Computed values

Calculations on monoclinic PdCd15Te15 [Pc] with r2SCAN yield a density of 5.78 g cm⁻³, an energy relative to the most stable decomposition products of 33 meV atom⁻¹ and an E_coh of 2.28 eV atom⁻¹.
Calculations on LuI2 [P-3m1] with r2SCAN+D4 yield an average volume per atom of 34.6 Å3/atom.
Calculations on a (10-11) slab of rhombohedral Mg7Lu2 [R3m] with r2SCAN yield an E_surf of 0.74 J/m2.
With r2SCAN, we obtain for rhombohedral SrCs2P2O6 [R-3m] an average volume per atom of 17.6 Å3/atom.
Calculations on trigonal Bi7Se11 [P-3m1] with r2SCAN+rVV10 yield an average volume per atom of 28.9 Å3/atom.
With r2SCAN, we obtain for the (130) surface of Sr2MnCu2N [Cmmm] a workfunction of 3.35 eV.
With r2SCAN+rVV10, we obtain for a (11-20) slab of 2H delafossite CuYO2 (against: GaAs) an ionization potential (semilocal DFT) of 4.21 eV and an EA (semi-local DFT) of 1.27 eV.
With r2SCAN+rVV10, we obtain for rhombohedral lanthana (La2O3) [R-3c] a magnetic moment of 0.00 μB per atom.
With r2SCAN, we obtain for BiScTiO6 [I4] a magnetic moment of 0.00 μB per atom.
Calculations on tetragonal Ga2BeGeAs4 [I-42m] with r2SCAN yield a heat of formation of -0.34 eV atom⁻¹.
With r2SCAN, we obtain for monoclinic Pt2OsMo3 [P21/m] a heat of formation of -0.29 eV atom⁻¹.
With PBEsol, we obtain for hexagonal SnPb2Zr4Hf2C4 [P-6m2] a calculated bandgap of 0.00 eV.
Calculations on cubic Mg4BaTe4S [P213] with r2SCAN+rVV10 yield a heat of formation of -1.28 eV atom⁻¹.
With r2SCAN, we obtain for monoclinic Nb16Sr6NaCsO32 [Pm] an average volume per atom of 13.7 Å3/atom.
Calculations on Cd5(SH)S4Cl [Pmn21] with HSE06+D3 yield a calculated direct gap Eg^dir of 2.24 eV, a density of 4.64 g cm⁻³ and an energy relative to the most stable decomposition products of 7 meV atom⁻¹.
With r2SCAN, we obtain for cubic Cd3S2Cl2 [I213] an average volume per atom of 24.9 Å3/atom.
Calculations on Hg3Zn3Se4S2 [I-42d] with r2SCAN yield a heat of formation of -0.56 eV atom⁻¹.
With r2SCAN+rVV10, we obtain for a (010) slab of monoclinic SrBaC3 [P21/m] an ionization energy of 2.36 eV.
With r2SCAN, we obtain for monoclinic MoVZn2RbO8 [C2/c] a magnetic moment of 0.00 μB per atom.
Calculations on orthorhombic Ta6SrO16 [Amm2] with r2SCAN yield an average volume per atom of 12.9 Å3/atom.
With PBEsol, we obtain for hexagonal W2TiC3 [P63/mmc] a K0 of 361 GPa.
With r2SCAN+rVV10, we obtain for triclinic (H3O)8HgSn3Cl24·32H2O [P-1] a heat of formation of -1.06 eV atom⁻¹.
With r2SCAN, we obtain for BAs3N [P1] a magnetic moment of 0.00 μB per atom.
Calculations on beta-silver(I) telluride with r2SCAN+rVV10 yield a heat of formation of -0.05 eV atom⁻¹. Experimentally, it has a formation enthalpy of -37.3 kJ/mol.